crystal & space group & system & theory & remark & result & experiment \\
\hline
AlGa$_{3}$Sn$_{4}$O$_{14}$ & #1 & - & SevenNet-0 (machine-learned potential) & - & softest optical mode frequency at q = 0 (negative if unstable) 72.13 cm-1 & - \\
MnIrO$_{4}$ & #10 & under biaxial strain of -2% in the (100) plane & mBEEF & doubtful & mean density of states in a window of roughly ±0.2 eV centred on E$_{F}$ 0.411 states/eV per atom; spin polarization near the Fermi level 66.37 %; maximum site-projected spin moment 2.918 Bohr magnetons & - \\
Ta$_{2}$Ru$_{4}$CoNi & #123 & uniaxial strain ∥ [001]: -3% & HSE06 & - & mean density of states in a window of roughly ±0.2 eV centred on E$_{F}$ 0.620 states/eV per atom & - \\
LiZrCoPb & #129 & - & r2SCAN & doubtful: a missing or small moment may come from starting with too little spin, or none & total energy with respect to the F-43m-ordered phase 161.6 meV/atom & - \\
Ba$_{4}$SnF$_{10}$ & #87 & - & r2SCAN & - & V/N 19 Å^3/atom & - \\
LaY$_{2}$O$_{4}$ & #63 & under biaxial strain of +0.75% in the (001) plane & HISS & - & calculated energy gap 0.0 eV & - \\
CaMg5InGa & C2/c & - & PBEsol & - & mean density of states in a window of roughly ±0.4 eV centred on E$_{F}$ 0.356 states/eV per atom & - \\
CaLa$_{2}$ZrO$_{6}$ & #146 & - & HSE06 & - & V/N 15 Å^3/atom & - \\
HfTaTi$_{2}$O$_{8}$ & #12 & - & LDA & - & calculated energy gap 0.0 eV & - \\
Hf$_{4}$ZnGaN$_{2}$ & #187 & - & PET-OMAD-S (machine-learned potential) & - & G$_{VRH}$ 80.84 GPa; VRH Young's modulus 205.7 GPa; elastic stiffness constant C$_{11}$ 254.8 GPa; elastic stiffness constant C$_{12}$ 97.81 GPa; elastic stiffness constant C$_{13}$ 104.0 GPa; elastic stiffness constant C$_{33}$ 233.1 GPa & - \\
Mg$_{2}$TaPt$_{4}$Si$_{3}$ & #115 & - & r2SCAN & - & volumetric mass density 10.76 g cm⁻³; ⟨d$_{NN}$⟩ 2.528 Å; lattice parameter a 3.956 Å; unit-cell edge length c 10.79 Å; mean distance d$_{avg}$ of the 16 nearest atoms from the Mg site 3.185 Å & - \\
C$_{2}$H$_{7}$NS & #9 & at a pressure of 1.5 GPa & PET-OMat-S+D3(BJ) (machine-learned potential) & - & V/N 9 Å^3/atom & C2H7NS (Cc) at ambient pressure: volume = 9.54 Å³/atom (193 K, diffraction) \\
Ga2TeSe & Ima2 & -1.5% biaxial strain in the (001) plane & GW (G0W0 from HSE06) & - & calculated energy gap 0.6 eV & GaTe0.5Se0.5 (alloy, monoclinic, C2/m): band gap = 1.8 eV (nanostructure, photoluminescence) \\
MoB$_{3}$ & #166 & - & r2SCAN & - & volumetric mass density 6.293 g cm⁻³; ⟨d$_{NN}$⟩ 1.851 Å; lattice parameter a 3.011 Å; unit-cell edge length c 25.90 Å; mean distance d$_{avg}$ of the 10 nearest atoms from the Mo site 2.326 Å & - \\
Ga$_{2}$TeS & #123 & at a pressure of 3 GPa & PET-OMAD-S (machine-learned potential) & - & V/N 20 Å^3/atom & - \\
Al$_{2}$GaP$_{2}$As & #107 & under biaxial strain of +1% in the (110) plane & GFN1-xTB (tight binding) & - & V/N 18 Å^3/atom & - \\
MgZnPb$_{2}$P$_{4}$O$_{16}$ & #12 & - & r2SCAN & - & calculated energy gap 1.6 eV & - \\
Co$_{5}$Ni$_{2}$ & #12 & - & r2SCAN & - & magnetic moment 1.5 μ_B/atom & - \\
Ti$_{4}$Mn$_{3}$Pd & #123 & uniaxial strain ∥ [110]: -0.8% & r2SCAN & doubtful & lattice parameter a 4.289 Å; unit-cell edge length c 6.095 Å; volumetric mass density 6.854 g cm⁻³; ⟨d$_{NN}$⟩ 2.607 Å; average lateral strain 0.178 % & - \\
W$_{2}$FeB$_{2}$ & #127 & uniaxial strain ∥ [001]: +1.5% & PBEsol+DMFT & - & maximum PM-phase persistent d-shell moment 1.341 Bohr magnetons; max. instantaneous d moment 2.053 Bohr magnetons & - \\
Ga4Al3As3Sb4 & R3m & - & PBEsol & - & heat of formation -0.2 eV/atom & - \\
Sc$_{2}$SbTe & #59 & - & PET-OMAD-S (machine-learned potential) & - & V/N 25 Å^3/atom & - \\
L10 NiFe & #123 & - & PBEsol+DMFT & - & maximum PM-phase persistent d-shell moment 2.075 Bohr magnetons; max. instantaneous d moment 2.499 Bohr magnetons & - \\
Ba$_{2}$PdSe & #166 & - & MACE-MPA-0 (machine-learned potential) & without LO-TO splitting & top zone-centre optical mode 110 cm-1 & - \\